Calculated properties

| crystal | symmetry | case | method | volume [Å³/atom] | lab value |
|---|---|---|---|---|---|
| AlCrHfRu | F-43m, #216 | - | PBEsol | 15.0 | - |
| CdGa₂Sc₂ | P4/mbm, #127 | - | HISS | 19.7 | - |
| Ba2InTe4 | P21/m | +1% biaxial strain in the (001) plane | r2SCAN | 39.3 | - |
| palladium disulfide (PdS₂) | Pnnm, #58 | +2.4% equibiaxial strain in (100) | SevenNet-l3i5 (machine-learned potential) | 18.4 | unstrained PdS2 (Pbca): volume 18.99 Å³/atom (diffraction) |
| V6MnCo | Cmmm | - | HISS | 11.9 | - |
| C₁₂H₁₀N₂Te₂ | P1, #1 | - | HSE06+D3 | 12.2 | - |
| C₆H₅NO₃ | P2₁/m, #11 | - | rVV10 | 9.6 | volume 9.91 Å³/atom (125 K, diffraction) |
| MgCu2HfTe4 | I-42m | - | TM | 29.0 | - |